DFT results

| Compound | Space group | System | Theory | Remark | Result | experiment |
|---|---|---|---|---|---|---|
| Cd2 Cr1 Fe1 Pt2 | R3m | - | PET-OMat-S (machine-learned potential) | not the ground state | cell volume per atom 20.6 Å3/atom | - |
| Ga1 In1 Sb2 | Cm | - | optB86b-vdW | doubtful: it includes the strain energy of another functional's geometry | formation energy from the elements 0.01 eV/atom | - |
| Ag2 In1 Lu1 | Fm-3m | - | DFT-PBEsol | - | theoretical band gap 0.00 eV | - |
| Fe2Si2O7 | C2/c | - | DFT-r2SCAN | - | total magnetic moment per atom 0.00 μB per atom | - |
| gamma-copper(I) iodide | F-43m | at 2 GPa | DFT-PBE | doubtful | static dielectric constant κ 7.6 | CuI (F-43m) at ambient pressure: static permittivity 6.5 (experimental value quoted from Hanson et al.) |
| In1 N2 Sc1 | Cm | -1.2% uniaxial strain along [100] | DFT-PBEsol | - | cell volume per atom 11.9 Å3/atom | - |
| KNa7B4O10 | P1 | - | PBE+D3 | - | theoretical minimum vertical band gap 3.698 eV | - |
| Cd1 O4 Sn2 Zn1 | P4mm | at 1.5 GPa | DFT (LDA) | - | cell volume per atom 14.6 Å3/atom | - |
| Cd2 Zr1 | P63/mmc | - | SevenNet-l3i5 (machine-learned potential) | - | Hill shear modulus 20.69 GPa; VRH Young's modulus 57.79 GPa; elastic constant C11 118.3 GPa; elastic constant C12 72.57 GPa; elastic constant C13 80.48 GPa; elastic constant C33 136.6 GPa | - |
| Ni2 Si5 | P4/mmm | - | DFT-PBE | - | cell volume per atom 13.9 Å3/atom | - |
| PbGe9 | Imm2 | - | RPBE | - | formation energy from the elements 0.07 eV/atom | - |
| Fe2CoPd | P4/mmm | - | DFT-PBEsol | without LO-TO splitting | highest Γ-point phonon frequency 265 cm⁻¹ | - |